Simulation summary

We ran GGA-PBEsol on Ti2MoCr intermetallic (Fm-3m, no. 225) (remark: not the ground state) and found that its formation energy per atom is 0.04 eV/atom.
We ran optB88-vdW on CuIr3 intermetallic (Cmmm, no. 65) and found that its theoretical band-gap energy is 0.00 eV.
We ran MACE-MPA-0 (machine-learned potential) on zinc mercury selenide (ZnHgSe2) (Cm, no. 8) (under uniaxial strain of +1% in the [001] direction) and found that its energy relative to the unstrained structure is 0.399 meV/atom and its longitudinal stress in uniaxial tension (+) or compression (−) is 0.474 GPa.
We ran MACE-MPA-0 (machine-learned potential) on CaNi2InZn2 intermetallic (P-3m1, no. 164) and found that its atomic volume is 17.9 A^3/atom.
When Bi2Ag2SeTe3 (C2/m, no. 12) is calculated with HSE, the theoretical Eg^dir is 0.498 eV.
Experimentally, KCuO (I-4m2) has a volume of 19.82 Å³/atom (diffraction). When KCuO (Cmcm) is calculated with r²SCAN, the atomic volume is 21.3 A^3/atom.
We ran r2SCAN+rVV10 on Ta2CrMn2Fe (C2/m) (remark: doubtful) and found that its magnetization M is 0.79 μB/atom.
We ran GGA-PBEsol on magnesium zinc oxide (Mg3ZnO4) (Cmmm, no. 65) (+1% (001) biaxial strain) and found that its energy relative to the unstrained structure is 1.935 meV/atom and its average in-plane normal stress (+ tensile, − compressive) is 3.545 GPa.
When CdBe2S2Se (Cmc2_1, no. 36) is calculated with SCAN0, the atomic volume is 18.0 A^3/atom.
When KYSeS (C2/m) is calculated with r2SCAN+D3(BJ), the theoretical band-gap energy is 2.52 eV.
When hafnium zirconium molybdenum nitride (HfZr2MoN4) (Pmmm, no. 47) is calculated with GAM, the DOS within ~0.2 eV of EF is 0.378 states/eV per atom.
When AgSiP (R3m) is calculated with r²SCAN, the formation energy per atom is -0.07 eV/atom.
When Li3Ga (Fm-3m) is calculated with r²SCAN, the atomic volume is 15.9 A^3/atom.
When Al2InP2Sb (Imm2, no. 44) is calculated with PET-OMAD-S (machine-learned potential), the B0 is 65 GPa.
When V3Fe (Pm-3n) (-2.25% biaxial strain in the (001) plane, other dimensions held) is calculated with r²SCAN (remark: without LO-TO splitting), the highest optical phonon frequency at Γ is 391 cm⁻¹.
We ran PET-OMat-S (machine-learned potential) on ZnCd4SeTe4 (Imm2) (remark: without LO-TO splitting) and found that its highest optical phonon frequency at Γ is 175 cm⁻¹.